Simulation summary

r2SCAN+rVV10 predicts that Ca2EuPbO (No. 123) has a bulk modulus of 59 GPa. r2SCAN predicts that Hf3Ti2Ni4Ir11 (No. 123) has a ρ of 17.39 g cm⁻³, a cohesion energy of 7.00 eV atom⁻¹ and a DOS at the Fermi level of 0.572 per eV per atom. PBE+U gives Rb2MnO3 (No. 15) a ΔH_f of -1.67 eV atom⁻¹. r2SCAN gives cubic perovskite SrFeO3 (Pm-3m) a maximum on-site magnetic moment of 3.18 Bohr magnetons and an unsigned degree of spin polarisation at E_F of 10 %. Measurements on it find an ordered moment of 2.7 μB (perovskite, for Fe, 77 K, helical spin structure). HSE06 gives Cs2HgPb (No. 63) a V/N of 49.1 Å3/atom. a Pourbaix diagram (r2SCAN+U, with tabulated energies of ions and oxides) gives wolframite-type manganese molybdate (pH: 7) a Pourbaix decomposition energy at pH 7 and 1.23 V of 0.15 eV atom⁻¹, a dissolved plus gaseous atom fraction on an O- and H-free basis (pH = 7, E = 1.23 V) of 50 % and a Pilling–Bedworth ratio for the O-containing solids formed at pH 7 and 1.23 V of 0.4. the learned potential PET-MAD, at its own relaxed structure and not DFT's gives LiPdGe (No. 129) a V_0 (MLIP-relaxed structure) of 17.09 Å3/atom, a formation energy from a machine learning potential at its own optimized geometries of -0.461 eV atom⁻¹ and an energy relative to competing phases from a machine-learning potential at its own optimized geometries of 84 meV per atom. PBE gives Sr2Pd2Al (No. 43) a ΔH_f of -0.67 eV atom⁻¹.